Computed values

Formula  Space group  Case  expt.  Method  Remark  Result
SrCaSb4O12  P-31m  -  -  MACE-MPA-0 (machine-learned potential)  -  polycrystalline shear modulus in the Voigt-Reuss-Hill approximation 49.90 GPa; Young's modulus (Voigt–Reuss–Hill average) 127.3 GPa; single-crystal elastic constant C11 227.4 GPa; single-crystal elastic constant C12 98.51 GPa; single-crystal elastic constant C13 43.86 GPa; single-crystal elastic constant C33 106.7 GPa
Mo$_2$SeTe$_3$  P3m1  -3% uniaxial strain along [0001]  -  rev-vdW-DF2  -  lattice parameter along the a axis 3.485 Å; unit-cell parameter c 13.38 Å; ρ 7.712 g/cm^3; nearest-neighbor distance averaged over all atoms 2.669 Å; distance from selenium to the closest atom in its first coordination shell 2.568 Å; longest Se–neighbour distance in the first coordination sphere 2.568 Å
strontium stannate (SrSnO$_3$)  I4/mcm  on the lattice of SrTiO3  -  DFT-PBE  -  min. optical phonon freq. at Γ (imag. as negative) -115.3 1/cm; relative permittivity ε$_r$ (electronic contribution, averaged over directions) 4.067; directionally averaged long-wavelength refractive index 2.017; refractive index difference n$_e$ − n$_o$ 0.022
Cs$_2$MnS$_2$  Ibam  -  -  WC  -  net spin moment 1.00 μB/atom
In$_2$Ga$_2$Se$_3$Te  P3m1  +1.5% biaxial strain in the (0001) plane, other dimensions held  -  PBE+D3(BJ)  doubtful: the gap is so narrow that the bands may be crossed or inverted  calculated energy gap 0.05 eV
TaNbV$_2$O$_{10}$  Pm  -2.4% biaxial strain in the (100) plane  -  DFT (r2SCAN)  -  total (electronic + ionic) dielectric constant 18.6
Zn6SeS2Te3  P31m  -0.8% biaxial strain in the (0001) plane  -  PET-OMat-S (machine-learned potential)  -  min. optical phonon freq. at Γ (imag. as negative) 45.59 1/cm
tin monosulfide (SnS)  Pnma  -2% uniaxial strain along [001]  unstrained SnS (Pnma): volume 24.54 Å³/atom (diffraction)  SevenNet-l3i5 (machine-learned potential)  -  atomic volume 25.4 Å3/atom
thortveitite-type In2Ge2O7  C2/m  +1% uniaxial strain along [010]  In2Ge2O7 (C2/m): a = 6.647, b = 8.773, c = 4.918 Å (300 K, X-ray diffraction, on the paper's own axes)  DFT-PBEsol  -  lattice parameter along the a axis 6.635 Å; cell parameter along the b axis 8.958 Å; unit-cell parameter c 4.947 Å; ρ 5.627 g/cm^3; nearest-neighbor distance averaged over all atoms 1.824 Å; distance from indium to the closest atom in its first coordination shell 2.129 Å
MnSnBi  Fmmm  -2.25% biaxial strain in the (010) plane  -  DFT-PBE  -  calculated energy gap 0.00 eV
Ru$_2$Nb$_3$N$_5$  R-3m  at 9 GPa  -  DFT (LDA)  -  electronic DOS in a window of about ±0.2 eV centered on the Fermi energy 0.361 states/eV per atom
Fe$_2$OF$_3$  Cmcm  +0.5% biaxial strain in the (001) plane  -  DFT-PBE  not the ground state  net spin moment 1.50 μB/atom